Computed values

compound & space group & system & functional & energy of formation [eV/atom] & lab value \\
\hline
rhombohedral MgHfO$_{3}$ & R3c & - & DFT (PBE) & -3.13 & - \\
monoclinic ZnCo(SeO$_{3}$)$_{2}$ & P2$_{1}$/c & - & r²SCAN+U & -1.17 & - \\
tetragonal KLaCo$_{4}$As$_{4}$ & P4/mmm & - & r2SCAN meta-GGA & -0.54 & - \\
Re5Os3Pd4 & P3m1 & no spin & r2SCAN meta-GGA & -0.03 & - \\
tetragonal CdSiP$_{2}$ & I-42d & - & HSE06 hybrid DFT & -0.27 & formation enthalpy = -108.8 kJ/mol, or -0.2819 eV/atom \\
orthorhombic Rb$_{2}$PdBrF$_{3}$ & Amm2 & - & r2SCAN meta-GGA & -2.12 & - \\
tetragonal NdBiCuO$_{4}$ & I4mm & - & vdW-DF3-opt2 & -1.96 & - \\
rhombohedral KLuS$_{2}$ & R-3m & - & HSE06 hybrid DFT & -2.04 & - \\
hexagonal Zr$_{5}$Ge$_{4}$ & P6$_{3}$/mcm & - & r2SCAN meta-GGA & -0.89 & - \\
tetragonal SrAuGa$_{2}$Si & I4mm & - & r2SCAN meta-GGA & -0.54 & - \\
MoO3 & Cmcm & - & r²SCAN+rVV10 & -1.97 & MoO3 (Pnma): formation enthalpy = -745.3 kJ/mol, or -1.931 eV/atom (298 K, Kubaschewski thermochemical tables) \\
CsAgLaCl5 & Ima2 & - & r²SCAN+rVV10 & -2.18 & - \\